First-principles data

We ran DFT (r2SCAN) on orthorhombic TaV5 (space group Cmmm, #65) (lattice fixed to that of TaW5) and found that its mean distance to the nearest neighbour is 2.718 Å and its mean distance from the V site to its 8 nearest neighbours is 2.753 Å.

When Ga3P2Sb (space group I-4m2) (at 6 GPa) is calculated with hybrid DFT (HSE06), the calculated smallest direct gap is 1.345 eV. In experiments on Ga3P2Sb (alloy, F-43m), the band gap is 1.7 eV (film, spectroscopic ellipsometry).

We ran hybrid DFT (HSE06) on tetragonal AgCuZnGeS4 (space group I-4, #82) and found that its mean electron effective mass is 0.20 electron masses.

When monoclinic Cd4S2SeTe (space group Cm, #8) is calculated with Stillinger-Weber (force field), the shear modulus (Hill average) is 31.14 GPa, the Young's modulus (Hill average) is 78.29 GPa, the Poisson's ratio (Hill average) is 0.257, the longitudinal speed of sound in a polycrystal is 4.197 km/s, the transverse speed of sound in a polycrystal is 2.400 km/s and the elastic Debye temperature is 262.6 K.

We ran hybrid DFT (HSE06) on trigonal Al3AsSb2 (space group P3m1, #156) (-0.8% biaxial strain parallel to (0001)) and found that its calculated smallest direct gap is 1.150 eV.

We ran DFT (LDA) on cubic Ca3GaO (space group Pm-3m, #221) (+1.6% biaxial strain parallel to (001)) (remark: doubtful: the k-mesh, or the interpolation on it, may be too coarse; without LO-TO splitting) and found that its highest zone-center phonon frequency is 371 cm⁻¹.

We ran DFT (PBEsol) on Ba2SrPbSe4 (space group P2/m) (remark: without LO-TO splitting) and found that its highest zone-center phonon frequency is 143 cm⁻¹.

We ran SevenNet-l3i5 (machine-learned potential) on rhombohedral CdScAsSe (space group R3m, #160) and found that its volume is 29.5 Å³ per atom.

When tetragonal Sr2MgZnN (space group P4/mmm, #123) is calculated with MACE-MPA-0 (machine-learned potential), the shear modulus (Hill average) is 27.20 GPa, the Young's modulus (Hill average) is 66.30 GPa, the elastic constant C11 is 70.07 GPa, the elastic constant C12 is 17.13 GPa, the elastic constant C13 is 22.15 GPa and the elastic constant C33 is 95.42 GPa.

We ran hybrid DFT (HSE06) on monoclinic Rb2BaCd2O4 (space group C2/m, #12) (lattice fixed to that of Cs2BaCd2O4) and found that its calculated band gap is 2.61 eV.

We ran r²SCAN+rVV10 on TiMo3S5Se3 (space group P3m1) and found that its lowest optical phonon at the zone centre (negative if imaginary) is 20.97 cm⁻¹.

When stannite Cu2ZnSnS4 is calculated with hybrid DFT (HSE06), the calculated smallest direct gap is 1.263 eV.

We ran DFT (r2SCAN) on tetragonal Mg3BN3 (space group P4/mmm, #123) (P4/mmm starting geometry) (remark: without LO-TO splitting) and found that its highest zone-center phonon frequency is 1778 cm⁻¹.

We ran hybrid DFT (HSE06) on tetragonal SrPtGa3 (space group I4mm, #107) (5 GPa) (remark: without LO-TO splitting) and found that its highest zone-center phonon frequency is 219 cm⁻¹.

We ran AM05 on ScZn2SbS6 (space group R3) (remark: doubtful: it includes the strain energy of another functional's geometry) and found that its formation energy is -0.60 eV per atom.

When AgAuS2 (space group C2/m) is calculated with r²SCAN+SOC, the formation energy is -0.15 eV per atom.